Compound, Symmetry, System, Functional, Remark, Cell volume per atom [A^3/atom], experiment
trigonal Mg2Al2Te4Se, "P-3m1, no. 164", -0.5% uniaxial strain along [1-100], r²SCAN+rVV10, -, 28.4, -
monoclinic SnSi6C, "Pm, no. 6", -, PET-OMat-S (machine-learned potential), -, 18.8, -
trigonal Ga4P3Sb, "P3m1, no. 156", -, MACE-MPA-0 (machine-learned potential), -, 23.1, -
HfZr4, Immm, -, DFT-HSE06, -, 23.0, -
r-BN, R3m, -0.75% biaxial strain in the (0001) plane, rev-vdW-DF2, -, 8.8, unstrained BN (F-43m): volume = 5.91 Å³/atom (diffraction)
RuCuBi2O6, R3, -, optPBE-vdW, not the ground state; doubtful, 13.7, -
hexagonal TaHfInC, "P-6m2, no. 187", -, HSE03, -, 16.4, -
AlB2-type YB2, -, -, HISS, -, 12.0, volume = 12.12 Å³/atom (diffraction)
trigonal Ba3Ti2SnO9, "P-3m1, no. 164", -, PET-OMAD-S (machine-learned potential), -, 13.0, -
tetragonal Cs2Li2SeTe, "P4mm, no. 99", -, PET-OMAD-S (machine-learned potential), -, 30.8, -
rhombohedral KBrCl2, "R-3m, no. 166", -, DFT (LDA), -, 36.2, -
rhombohedral Cs2SnHgBr6, "R-3, no. 148", -, DFT (LDA), -, 34.3, -
trigonal AlB3P2As2, "P3m1, no. 156", -1% biaxial strain in the (0001) plane, HSEsol, -, 14.1, -
rhombohedral FrPtF6, "R-3m, no. 166", -, DFT-r2SCAN, doubtful: two programs disagree under PBEsol, 19.0, -
triclinic BeCdZn4S2TeSe3, "P1, no. 1", -, MACE-MPA-0+D3(BJ) (machine-learned potential), -, 22.3, -
AlPO3Se, P1, -, DFT-r2SCAN, -, 18.0, -
hexagonal V3Mo3Ge2Si, "P-62m, no. 189", -, DFT-r2SCAN, -, 14.4, -
tetragonal Zr2AgZn, "P4/mmm, no. 123", -, DFT-r2SCAN, -, 19.1, -
hexagonal Mo4Al3, "P6/mmm, no. 191", -, DFT (LDA), -, 14.4, -
triclinic In5SnSb3Te, "P1, no. 1", -3.6% uniaxial strain along [010], DFT-PBEsol, -, 34.6, -
tetragonal Hf2PdAg, "P4/mmm, no. 123", -, DFT-r2SCAN, -, 18.7, -
KSrTi2O6, P4/mmm, -, SevenNet-0 (machine-learned potential), -, 12.3, -
rhombohedral BeCdZn2Se4, "R3m, no. 160", -, DFT-r2SCAN, -, 22.8, -
tetragonal Sr2AlNbO6, "I4/m, no. 87", -2.4% uniaxial strain along [110], DFT-r2SCAN, doubtful, 11.7, -
rhombohedral Pb5Ge3Si2, "R3m, no. 160", -, SevenNet-0 (machine-learned potential), -, 28.9, -
Al3GaSb2Bi2, Fmm2, -2% uniaxial strain along [010], DFT-PBEsol, -, 30.1, -
monoclinic Ga4TeSeS2, "Cm, no. 8", +2% biaxial strain in the (100) plane, rVV10, -, 26.7, -
tetragonal La4SnSe3, "I4/mmm, no. 139", +1.6% uniaxial strain along [100], DFT-HSE06, -, 30.5, -
monoclinic CaV2O6, "C2/m, no. 12", -, DFT-PBEsol, -, 14.5, -
tetragonal Co2PtNi, "I4/mmm, no. 139", -1% biaxial strain in the (100) plane, HISS, -, 13.4, -
YSnN2, R-3m, -, DFT (LDA), -, 14.0, -
β-AgAlO2, -, -, MACE-MPA-0 (machine-learned potential), -, 13.3, volume = 12.73 Å³/atom (diffraction)